First-principles data

Compound, Symmetry, System, Functional, Result, lab value
Sc4CdPb, P-6m2, "+3% uniaxial strain along [1-100], other dimensions held", LDA, calculated band gap 0.00 eV, -
fluorite-type Al2Cu, Fm-3m, started as I4/mmm, AM05, calculated band gap 0.00 eV, "Al2Cu (Al2Cu type, I4/mcm): band gap = 0 eV (a metal, no gap)"
ordered GaSe0.625S0.375, Cm, -2.4% biaxial strain in the (100) plane, LDA, calculated band gap 1.42 eV, -
Cd3ZnS2Se2, Cm, -, r2SCAN+rVV10, calculated band gap 1.39 eV, -
Ga, Cmce, +2.4% biaxial strain in the (100) plane, PBE, volume 21.0 Å³ per atom, unstrained Ga (Cmce): volume = 19.47 Å³/atom (diffraction)
ordered AlP0.5As0.5, R3m, -, PBEsol, mean electron mass 0.31 electron masses, -
OsReFe2O8, P2_1/m, -, PBE+U, volume 11.0 Å³ per atom, -
NiCo2PtB4, Pm, -0.5% biaxial strain in the (100) plane, r2SCAN, longest distance from Ni to its first shell of neighbours 2.217 Å; strain normal to the (100) plane 0.535 %, -